Experiment gives FeVO4 (Cmcm) a volume of 11.86 Å³/atom (diffraction). DFT-r2SCAN predicts that FeVO<sub>4</sub> (iron vanadium oxide) (Cmcm) has a V/N of 12 Å3/atom.
PBE0 predicts that CuTaO3 (C2/m) has a V/N of 14 Å3/atom.
r2SCAN+rVV10 gives CsTl<sub>3</sub>Sn intermetallic (Cmcm) a V/N of 35 Å3/atom.
DFT-HSE06 gives GdO(NO3) (Aem2) a V/N of 14 Å3/atom.
r2SCAN+rVV10 predicts that luzonite-type In<sub>3</sub>GaAs<sub>4</sub> (P-43m) has a V/N of 27 Å3/atom.
DFT-r2SCAN gives Hf<sub>3</sub>TaAl<sub>2</sub>C<sub>2</sub> (hafnium tantalum aluminum carbide) (P3m1) a V/N of 16 Å3/atom.
r2SCAN+rVV10 gives AcHgTl intermetallic (P6<sub>3</sub>mc) a V/N of 30 Å3/atom.
DFT-r2SCAN gives SmNiSi<sub>3</sub> (samarium nickel silicide) (Cmmm) a V/N of 17 Å3/atom.
DFT-r2SCAN predicts that Hf4N (Pm-3m) has a V/N of 18 Å3/atom.
DFT-r2SCAN predicts that Ba2PdGe3 (Fmmm) has a V/N of 27 Å3/atom.
Experimentally, NaCdAs (Pnma) has a volume of 22.71 Å³/atom (diffraction). DFT-r2SCAN predicts that NaCdAs (sodium cadmium arsenide) (Pnma) has a V/N of 23 Å3/atom.
DFT-HSE06 gives CdSnSbP (Cc) a V/N of 30 Å3/atom.
DFT-r2SCAN predicts that Ag2MgGeS4 (P-42m) has a V/N of 22 Å3/atom.
DFT-r2SCAN predicts that Na4CrO5 (I4) has a V/N of 12 Å3/atom.
HSEsol gives BaLa<sub>4</sub>Ti<sub>4</sub>O<sub>15</sub> (barium lanthanum titanium oxide) (P3c1) a V/N of 12 Å3/atom.
DFT-r2SCAN predicts that Hf5NbC6 (C2/m) has a V/N of 12 Å3/atom.
DFT-r2SCAN gives Y2Ge (P-62m) a V/N of 26 Å3/atom.
DFT-HSE06 gives CuHg<sub>2</sub>AlTe<sub>4</sub> (copper mercury aluminum telluride) (I-42m) a V/N of 31 Å3/atom.
r2SCAN+U gives Mn<sub>2</sub>FeTaO<sub>6</sub> (manganese iron tantalum oxide) (R3) a V/N of 11 Å3/atom.
DFT-HSE06 predicts that InGa<sub>2</sub>Te<sub>3</sub> (indium gallium telluride) (C2/m) has a V/N of 35 Å3/atom.
HSEsol gives Cd<sub>3</sub>ZnS<sub>4</sub> (cadmium zinc sulfide) (P-43m) a V/N of 23 Å3/atom.
DFT-r2SCAN predicts that CaSiF6 (Fm-3m, cubic) has a V/N of 15 Å3/atom.
HSEsol gives Ba<sub>3</sub>Ga<sub>2</sub>As<sub>4</sub> (barium gallium arsenide) (Pnma) a V/N of 28 Å3/atom.
DFT-r2SCAN predicts that LaRhCu intermetallic (Pnma) has a V/N of 20 Å3/atom.
DFT-r2SCAN gives Co1 Cu1 Mn4 S8 (#216) a V/N of 17 Å3/atom.
r2SCAN+U predicts that Li5MoBr8 (Cmmm) has a V/N of 24 Å3/atom.
r2SCAN+rVV10 gives SmSnBi intermetallic (Cmcm) a V/N of 29 Å3/atom.
DFT-r2SCAN gives Rb<sub>2</sub>TiTeO<sub>6</sub> (Fm-3m) a V/N of 12 Å3/atom.
revTPSS gives La<sub>4</sub>Sb<sub>2</sub>Te (I-42d) a V/N of 32 Å3/atom.
Experiment gives Fe2MnSi (Fm-3m) a volume of 10.92 Å³/atom (diffraction). DFT-r2SCAN predicts that Heusler Fe<sub>2</sub>MnSi has a V/N of 11 Å3/atom.
r2SCAN+rVV10 predicts that LiMn3Br8 (R-3m) has a V/N of 26 Å3/atom.
optB86b-vdW gives CaGa<sub>2</sub> intermetallic (P6<sub>3</sub>/mmc) a V/N of 21 Å3/atom.